DFT results

Ba3NiTa2O9 (#164)
functional: B3LYP
static k value: 31
experiment: static permittivity 23 (perovskite, ceramic, microwave, about 7 GHz)

PbO-type FeTe
functional: DFT-PBEsol
heat of formation: 0.0 eV per atom

millerite (NiS) (#160)
functional: PBE+U
mean atomic volume: 18 Å^3/atom
experiment: volume 13.96 Å³/atom (diffraction)

Rb2TeI6 (Fm-3m)
functional: PBE+D3
mean atomic volume: 43 Å^3/atom

delafossite CuFeO2
functional: LAK
mean atomic volume: 12 Å^3/atom
experiment: volume 11.41 Å³/atom (diffraction)

B2 ScAl (#221)
functional: DFT (r2SCAN)
mean atomic volume: 19 Å^3/atom

NaVSi2O6 pyroxene
functional: BEEF-vdW
mean atomic volume: 11 Å^3/atom
experiment: volume 10.70 Å³/atom (diffraction)

kesterite Cu2ZnGeSe4
functional: rev-vdW-DF2
unit-cell edge length a: 5.637 Å
unit-cell parameter c: 11.178 Å
experiment: a = 5.609, c = 11.043 Å (295 K, neutron powder Rietveld refinement)